Calculated properties

Compound & Symmetry & Functional & Result & lab value \\
\hline
Ru2VGa & Fm-3m & r2SCAN & minimum over directions of the r2SCAN phonon-limited resistivity ρ at 300 K 24.28 μΩ·cm; resistivity anisotropy ρ_max/ρ_min (r2SCAN) 1; phonon-limited resistivity at 77 K from the Ziman formula (r2SCAN) 2.84 μΩ·cm; temperature coefficient of the phonon-limited resistivity at 300 K in r2SCAN 0.378 % per K; Drude mean free time of electrons at 300 K from the r2SCAN functional 44.2 fs; plasma energy ħω_p (r2SCAN) 2.14 eV & - \\
K5Mo11O31 & P1 & r2SCAN+U & density 4.70 g/cm³; signed distance to the hull of all other phases (positive above) 75 meV atom⁻¹; DOS at the Fermi level 0.08 per eV per atom & - \\
montroydite (HgO) & Pnma & r2SCAN & density 10.74 g/cm³; signed distance to the hull of all other phases (positive above) -389 meV atom⁻¹; crystal binding energy relative to isolated atoms 2.05 eV atom⁻¹ & density 11.14 g/cm³ (293 K, red form), cohesive energy 2.0619 eV per atom (rhombic, 0 K) \\
Co2V2O7 & Fdd2 & r2SCAN+U & volume 12.9 Å³ per atom & Co2V2O7 (P21/c): volume 11.71 Å³/atom (diffraction) \\